DFT-r2SCAN gives Ti4RuPd in P4/mmm, #123 (-2% (001) biaxial strain) (remark: without LO-TO splitting) a highest optical phonon frequency at Γ of 333 1/cm.
DFT (LDA) predicts that PdPtZn10 in C2/m, #12 has a volume of 13.0 A^3/atom.
PBEsol+D3(BJ) predicts that MgZn2CdTe4 in Pm, #6 (remark: doubtful: it includes the strain energy of another functional's geometry) has a formation enthalpy of -0.38 eV atom⁻¹.
HISS predicts that VTl2F4 in I4/mmm, #139 has a lowest optical-branch frequency at the BZ center (negative for an imaginary mode) of 27.71 1/cm.
Measurements on NaYO2 (C2/c) find a volume of 13.62 Å³/atom (diffraction). DFT-HSE06 gives sodium yttrium oxide (NaYO2) in P6_3/mmc, #194 a volume of 14.0 A^3/atom.
DFT (LDA) predicts that NbPd3Zn2 in P4/mmm, #123 has an electronic DOS in a window of about ±0.2 eV centered on the Fermi energy of 0.395 states/eV per atom.
HSE06+D3(BJ) predicts that carbon diselenide (CSe2) in C2/c, #15 has a theoretical bandgap of 2.54 eV.
DFT-PBEsol predicts that Hf2SnSiO8 in I-4m2, #119 has a theoretical bandgap of 3.47 eV.